Simulation summary

Within PET-OMat-S (machine-learned potential), trigonal Pt7Ni2 in P-31m (under 5 GPa pressure) (remark: without LO-TO splitting) is found to have a highest-frequency Γ mode without LO–TO splitting of 214 1/cm.

orthorhombic ZnGa2GeN4 in Pmm2 was studied in PBEsol (remark: without LO-TO splitting), where its highest-frequency Γ mode without LO–TO splitting equals 748 1/cm.

Within HSE06, tetragonal Cu2NiPt in P4/mmm (remark: without LO-TO splitting) is found to have a highest-frequency Γ mode without LO–TO splitting of 239 1/cm.

trigonal Cd3MgS2Te2 in P3m1 (under 6 GPa pressure) was studied in r2SCAN (remark: without LO-TO splitting), where its highest-frequency Γ mode without LO–TO splitting equals 412 1/cm.

Within MACE-MPA-0 (machine-learned potential), orthorhombic Mn2Co3Al in Cmmm (+2.25% biaxial strain parallel to (100), zero out-of-plane strain) (remark: without LO-TO splitting) is found to have a highest-frequency Γ mode without LO–TO splitting of 340 1/cm.

Within r2SCAN, cubic Pd3Rh in Pm-3m (in the Pd3Ag lattice) (remark: without LO-TO splitting) is found to have a highest-frequency Γ mode without LO–TO splitting of 195 1/cm.

Ti3MoAl2 in P-3m1 was studied in EAM (force field) (remark: without LO-TO splitting), where its highest-frequency Γ mode without LO–TO splitting equals 272 1/cm.

Within r2SCAN, tetragonal Zn4As2IBr in I-4 (biaxially strained by -0.8% in the (100) plane) (remark: without LO-TO splitting) is found to have a highest-frequency Γ mode without LO–TO splitting of 298 1/cm.

trigonal lithium indium telluride in P-3m1 was studied in MACE-MPA-0 (machine-learned potential) (remark: without LO-TO splitting), where its highest-frequency Γ mode without LO–TO splitting equals 184 1/cm.

2H-niobium disulfide in P63/mmc (biaxially strained by +2.4% in the (0001) plane) was studied in HSE06+D3(BJ) (remark: without LO-TO splitting), where its highest-frequency Γ mode without LO–TO splitting equals 415 1/cm. Experiment gives unstrained NbS2 (3-layer polytype, R3m) a highest zone-centre phonon of 450 cm⁻¹ (Raman spectroscopy).

Within r2SCAN, orthorhombic Sn2Pb3Si3 in Cmm2 (biaxially strained by -1% in the (001) plane) (remark: without LO-TO splitting) is found to have a highest-frequency Γ mode without LO–TO splitting of 376 1/cm.

rhombohedral Ti2Se3 in R-3c (biaxially strained by +0.5% in the (0001) plane) was studied in PBEsol (remark: without LO-TO splitting), where its highest-frequency Γ mode without LO–TO splitting equals 309 1/cm.